{"formula": "SnHgS2", "sg": "No. 5", "xc": "DFT (r2SCAN)", "remark": "doubtful: it relaxed to a cell whose proportions differ from the given one's by over 8%", "formation energy [eV per atom]": -0.31}
{"formula": "Sr2CN2F2", "sg": "No. 164", "case": "uniaxial strain ε = +1% along [1-100]", "xc": "SevenNet-l3i5 (machine-learned potential)", "remark": "without LO-TO splitting", "highest zone-center phonon frequency [cm⁻¹]": 2132}
{"formula": "CsInTe2", "sg": "No. 119", "lab value": "CsInTe2 (I4/mcm): band gap 2.16 eV", "xc": "SCAN", "calculated band gap [eV]": 0.92}
{"formula": "ordered In0.5Al1.5NAs", "sg": "No. 156", "case": "with the lattice vectors of GaAl3N2As2", "xc": "DFT (r2SCAN)", "density of states within about 0.2 eV of the Fermi level [states/eV per atom]": 0.070}
{"formula": "CaCdZn2Te4", "sg": "R3m", "xc": "r²SCAN-L", "formation energy [eV per atom]": -0.74}
{"formula": "CaPdGa2Ge", "sg": "No. 107", "xc": "DFT (LDA)", "volume [Å³ per atom]": 18.3}
{"formula": "Ba2Cu3Se5", "sg": "No. 65", "xc": "DFT (PBEsol)", "remark": "without LO-TO splitting", "highest zone-center phonon frequency [cm⁻¹]": 271}
{"formula": "SnSe2", "sg": "Pa-3", "lab value": "SnSe2 (P-3m1): band gap 1.0 eV", "xc": "HISS", "remark": "doubtful", "calculated band gap [eV]": 0.54}
{"formula": "Ba4AsBr4Cl", "sg": "Immm", "xc": "DFT (PBEsol)", "static dielectric constant": 10.5}
{"formula": "ordered Ga0.5Al0.5As", "sg": "No. 8", "xc": "DFT (PBEsol)", "remark": "without LO-TO splitting", "highest zone-center phonon frequency [cm⁻¹]": 364}
{"formula": "PdGeTe", "sg": "No. 216", "xc": "hybrid DFT (HSE06)", "bulk modulus [GPa]": 90}
{"formula": "NaHgSbSe4", "sg": "No. 82", "case": "with the lattice vectors of NaHgSbS4", "xc": "DFT (PBEsol)", "calculated band gap [eV]": 0.74}
{"formula": "Ga3AlPN3", "sg": "Pm", "xc": "M06-SX", "calculated band gap [eV]": 0.68}
{"formula": "3R-MoS2", "sg": "R3m", "case": "+1% uniaxial strain along [0001]", "xc": "r²SCAN+D3(BJ)", "mean transverse strain [%]": -0.042}
{"formula": "LiScSnPbO6", "sg": "No. 146", "xc": "DFT (LDA)", "mean electron effective mass [electron masses]": 0.45}
{"formula": "alpha-As", "case": "uniaxial strain ε = -2% along [11-20]", "xc": "rVV10", "lowest optical phonon at the zone centre (negative if imaginary) [cm⁻¹]": 182.8}
{"formula": "half-Heusler LiMgP", "sg": "No. 216", "xc": "PET-OMAD-S (machine-learned potential)", "mean lattice thermal conductivity at 300 K [W/(m K)]": 9.400, "mean lattice thermal conductivity at 300 K with a single isotope of each element [W/(m K)]": 9.696}
{"formula": "MgSn2Te3", "sg": "No. 164", "xc": "TPSS", "formation energy [eV per atom]": -0.50}
{"formula": "PbCd2ZnSe4", "sg": "No. 6", "case": "biaxially strained by +2.4% in the (001) plane, cell otherwise fixed", "xc": "hybrid DFT (HSE06)", "lowest optical phonon at the zone centre (negative if imaginary) [cm⁻¹]": 26.44}
{"formula": "CaF2-type PtAl2", "case": "sheared by +1.12% between the [001] and [110] axes", "xc": "DFT (r2SCAN)", "remark": "without LO-TO splitting", "highest zone-center phonon frequency [cm⁻¹]": 297}
{"formula": "chalcopyrite CuGaS2", "sg": "No. 122", "case": "(001) plane strained biaxially by +0.75%", "lab value": "unstrained CuGaS2 (chalcopyrite, I-42d): highest zone-centre phonon 372 cm⁻¹ (Raman spectroscopy)", "xc": "PET-MAD-S 1.6 (machine-learned potential)", "remark": "without LO-TO splitting", "highest zone-center phonon frequency [cm⁻¹]": 344}
{"formula": "omega-Fe", "sg": "No. 191", "lab value": "Fe (Im-3m): volume 11.77 Å³/atom (300 K, diffraction)", "xc": "HSE03", "volume [Å³ per atom]": 13.0}
{"formula": "BaBe2P2", "sg": "I4/mmm", "xc": "EV93", "mean electron effective mass [electron masses]": 0.53}
{"formula": "CaBeAsH", "sg": "No. 156", "xc": "PBEsol+D3(BJ)", "calculated band gap [eV]": 1.02}
{"formula": "ordered In0.5Al0.5P0.75Sb0.25", "sg": "No. 8", "xc": "DFT (PBEsol)", "formation energy [eV per atom]": -0.28}
{"formula": "Mg2In", "sg": "I4/mmm", "xc": "DFT (r2SCAN)", "lattice constant a [Å]": 3.198, "lattice constant c [Å]": 13.37, "density [g/cm³]": 3.970, "mean distance to the nearest neighbour [Å]": 3.162}
{"formula": "MgAl2Se4", "sg": "No. 111", "xc": "MS2", "remark": "doubtful", "hole mass (harmonic mean over directions) [m_e]": 0.910}
{"formula": "ordered Cd0.2Hg0.4Zn0.4Te", "sg": "No. 160", "xc": "DFT (PBEsol)", "shear modulus (Hill average) [GPa]": 16.47, "Young's modulus (Hill average) [GPa]": 43.93, "elastic constant C11 [GPa]": 65.47, "elastic constant C12 [GPa]": 33.96, "elastic constant C13 [GPa]": 28.98, "elastic constant C33 [GPa]": 81.39}
{"formula": "TaGaSeCl4", "sg": "No. 5", "xc": "rVV10", "volume [Å³ per atom]": 26.8}
{"formula": "LaNiGe2", "sg": "No. 166", "xc": "hybrid DFT (HSE06)", "volume [Å³ per atom]": 19.4}
{"formula": "Mo3WO12", "sg": "P4", "xc": "r²SCAN+rVV10", "formation energy [eV per atom]": -2.13}
{"formula": "RbScGeBr3Cl3", "sg": "No. 1", "xc": "PET-MAD-S 1.6 (machine-learned potential)", "formation energy [eV per atom]": -1.79}